DFT results

L12 MnNi₃ (Pm3̄m, cubic) by DFT-LDA => average volume per atom 10.3 A^3/atom; vs experiment: volume = 11.60 Å³/atom (diffraction)
Hf2Ru2SiGe (P-6m2), 1 + 1 superlattice by AM05 => average volume per atom 15.9 A^3/atom
LaYCd₆ (P4/mmm, tetragonal), 3/3 SL by HISS => average volume per atom 24.0 A^3/atom
Ga2AlBP3Sb (P3m1), 2 + 2 superlattice by DFT (PBEsol) => average volume per atom 19.7 A^3/atom
NbVReMoB₄ (Cm, monoclinic), 1/1 SL by r2SCAN meta-GGA => average volume per atom 10.1 A^3/atom
BeAlGaTe₄ (I4̄, tetragonal), 1/1 SL by HSE06 hybrid DFT => average volume per atom 28.8 A^3/atom
AgAuIn₄ (P3̄m1, trigonal), 4/4 SL by DFT (PBEsol) => average volume per atom 22.0 A^3/atom
ScInTe₂ (P3̄m1, trigonal), 1/1 SL by optPBE-vdW => average volume per atom 32.3 A^3/atom
ZrTiCl4Br4 (P2), 1 + 1 superlattice by rev-vdW-DF2 => average volume per atom 28.5 A^3/atom
Zr₂Ta₂FeCo (P422, tetragonal), 2/2 SL by DFT (PBEsol) => average volume per atom 16.3 A^3/atom
MnGaB (C2/m, monoclinic) by HSE12s => average volume per atom 10.2 A^3/atom
La₂AlFeO₆ (Fm3̄m, cubic), 1/1 SL by DFT-LDA (remark: doubtful) => average volume per atom 10.5 A^3/atom
Fe₄Pt₆CoNi (P4/mmm, tetragonal), 2/2 SL by EAM (force field) => average volume per atom 12.8 A^3/atom
FeCo2Ni2Pt (Cm), 2 + 2 superlattice by PET-OMat-S (machine-learned potential) => average volume per atom 11.9 A^3/atom
PbSi₅ (P2₁/m, monoclinic) by r2SCAN meta-GGA => average volume per atom 22.8 A^3/atom
TiVB₂ (C2/m, monoclinic), 4/4 SL by r2SCAN meta-GGA => average volume per atom 9.8 A^3/atom
EuCaMgPAs (Cmc21) by DFT (PBEsol) => average volume per atom 24.2 A^3/atom
SnPbTe₂ (P4/nmm, tetragonal), 4/4 SL by r2SCAN meta-GGA => average volume per atom 33.6 A^3/atom
rocksalt CaO by DFT (PBEsol) => average volume per atom 13.6 A^3/atom; vs experiment: volume = 13.92 Å³/atom (300 K, diffraction)
zincblende ZnS (F4̄3m, cubic) by HSE06 hybrid DFT => average volume per atom 20.0 A^3/atom; vs experiment: volume = 19.09 Å³/atom (diffraction)
MoWBC₂ (Pmm2, orthorhombic), 2/2 SL by optPBE-vdW => average volume per atom 9.5 A^3/atom
WS2 (R-3m) by r2SCAN+D3(BJ) => average volume per atom 17.9 A^3/atom; vs experiment: WS2 (R3m): volume = 17.74 Å³/atom (diffraction)
Ag₂Zn₂InGa (Pm, monoclinic) by MACE-MPA-0 (machine-learned potential) (remark: doubtful: it relaxed to a cell whose proportions differ from the given one's by over 8%) => average volume per atom 18.4 A^3/atom
RhPtAg (P2/m), 1 + 1 superlattice by revTPSS => average volume per atom 15.0 A^3/atom